DFT results

## CaIr2Pb7 (I4/mmm), on the lattice of CaIr2In7
DFT-r2SCAN results
mean distance to the nearest neighbour: 2.861 Å
mean distance from the Pb site to its first shell of neighbours: 3.045 Å

## Ag12 Ga3 Sn1 (P4/mmm, no. 123)
DFT-HSE06 results
density of states within about 0.4 eV of the Fermi level: 0.265 states/eV per atom

## Cd2 O10 P2 U1 (C2/m, no. 12)
PBEsol+U results
volume: 14.4 Å³ per atom

## Co5 Ir1 Ti6 (Immm, no. 71)
DFT-r2SCAN results
volume: 13.7 Å³ per atom

## C3 Nb1 Ti2 W1 (Cm, no. 8), +1.2% biaxial strain parallel to (001)
DFT-r2SCAN results
energy relative to the unstrained cell: 4.387 meV/atom
mean in-plane stress, positive in tension: 5.179 GPa

## HgCl (mercurous chloride) (I4/mmm, no. 139)
HSE06+D3 results
volume: 28.8 Å³ per atom
experiment: volume 27.35 Å³/atom (diffraction)

## ordered Bi2S0.5Te2.5 (Cm, no. 8)
GFN1-xTB (tight binding) results
bulk modulus: 60 GPa

## Ti2Ni (I4/mcm)
DFT-r2SCAN results
volume: 14.7 Å³ per atom
experiment: Ti2Ni (Fd-3m): volume 15.11 Å³/atom (diffraction)